At the EAM (force field) level, Fe2Co2Pd [R3m] shows an elastic modulus C<sub>44</sub> of 44.72 GPa, a polycrystalline Poisson's ratio ν (Hill average) of 0.352, an isotropic aggregate V<sub>P</sub> of 4.858 km s⁻¹, a speed of sound (shear waves, polycrystal) of 2.321 km s⁻¹ and a Θ<sub>D</sub> (elastic) of 337.0 K.
According to MS2, ordered Ga<sub>0.5</sub>Al<sub>0.5</sub>N [P3m1] has an effective mass of electrons of 0.23 m0.
At the r2SCAN level, the Au-Cu-In-Sn compound Au<sub>2</sub>Cu<sub>2</sub>InSn [I4mm] shows a mean atomic volume of 17.9 Å³/atom.
According to PBE, the hafnium zirconium nitride HfZr<sub>2</sub>N<sub>3</sub> [Cmmm] (remark: doubtful: it includes the strain energy of another functional's geometry) has a total-energy difference E − E(ordered Cmcm) of 2.912 meV/atom.
At the HSE06@PBE level, the tungsten molybdenum oxide W<sub>2</sub>MoO<sub>9</sub> [P-3m1] shows a calculated direct band gap of 2.117 eV.
According to PET-MAD-S 1.6 (machine-learned potential), PbGeC<sub>2</sub> [P3m1] (remark: without LO-TO splitting) has a highest optical phonon frequency at Γ of 718 cm⁻¹.
At the MACE-MPA-0 (machine-learned potential) level, GeZrTa2O8 [P-4m2] (remark: without LO-TO splitting) shows a highest optical phonon frequency at Γ of 652 cm⁻¹.
At the PBE level, the Hf-Mo-Mn-Al compound Hf<sub>2</sub>MoMnAl<sub>2</sub> [Amm2] (-1% (010) biaxial strain) shows a magnetization M of 0.20 μB per atom.
According to PBE, the Ca-Mg-Fe-Ga compound CaMg<sub>2</sub>Fe<sub>2</sub>Ga [P2<sub>1</sub>/m] has a formation energy from the elements of 0.08 eV/atom.
At the PBE+D3(BJ) level, W4SeS7 [Cm] (-0.8% biaxial strain in the (100) plane) shows a maximum distance from W to its first-shell neighbors of 2.527 Å and a strain perpendicular to the (100) plane of 0.273 %.
At the Stillinger-Weber (force field) level, ordered Cd<sub>0.75</sub>Zn<sub>0.25</sub>S [Pm] shows a mean atomic volume of 23.5 Å³/atom.
According to LDA, pyrite-type copper disulphide (uniaxially strained by -1% along [111]) has a calculated energy band gap of 0.00 eV. When unstrained CuS2 (pyrite, Pa-3) is measured, the band gap is 0 eV (a metal, no gap).
At the PBE level, the Ti-W compound TiW<sub>3</sub> [P2/m] shows a formation energy from the elements of -0.06 eV/atom.
At the TPSS level, ordered W<sub>0.5</sub>Mo<sub>0.5</sub> [Ama2] (remark: doubtful) shows a mean density of states in a window of roughly ±0.2 eV centred on E<sub>F</sub> of 0.426 states/eV per atom.
According to PBEsol, the yttrium scandium indium nitride YScInN<sub>3</sub> [P3m1] (+1.6% biaxial (10-10) strain at constant perpendicular cell length) (remark: without LO-TO splitting) has a highest optical phonon frequency at Γ of 566 cm⁻¹.
According to PBEsol, TiB (titanium monoboride) [P4/mmm] has a calculated energy band gap of 0.00 eV. Experimentally, TiB (Pnma) has a band gap of 0 eV (a metal, no gap).
According to LDA, SiO2 [P6222] has a mean atomic volume of 13.4 Å³/atom. In experiments on it, the volume is 13.23 Å³/atom (diffraction).
According to SevenNet-0 (machine-learned potential), the copper bismuth sulfide CuBiS<sub>2</sub> [R-3m] has a mean atomic volume of 20.0 Å³/atom. Experimentally, CuBiS2 (Pnma) has a volume of 21.81 Å³/atom (diffraction).
According to PBEsol, the Ti-Mo-Ru-Ni compound TiMoRu<sub>3</sub>Ni<sub>3</sub> [P4mm] has a mean density of states in a window of roughly ±0.2 eV centred on E<sub>F</sub> of 0.780 states/eV per atom.
According to PBE+D3(BJ), rhombohedral tungsten(IV) sulfide (-3% (0001) biaxial strain) has a strain perpendicular to the (0001) plane of 1.534 %.
At the B3LYP level, ordered BiOBr<sub>0.5</sub>I<sub>0.5</sub> [P4mm] shows a calculated direct band gap of 3.271 eV.
According to LDA, the Mn-Li compound MnLi [Pm-3m] (remark: doubtful: it includes the strain energy of another functional's geometry) has a formation energy from the elements of 0.83 eV/atom.
At the PBEsol+U level, cubic tricopper nitride shows a softest optical mode frequency at q = 0 (negative if unstable) of 94.56 cm⁻¹.
At the SevenNet-l3i5 (machine-learned potential) level, SiC (carborundum) [P-6m2] shows a mean atomic volume of 8.3 Å³/atom. Experimentally, SiC (R3m) has a volume of 10.35 Å³/atom (diffraction).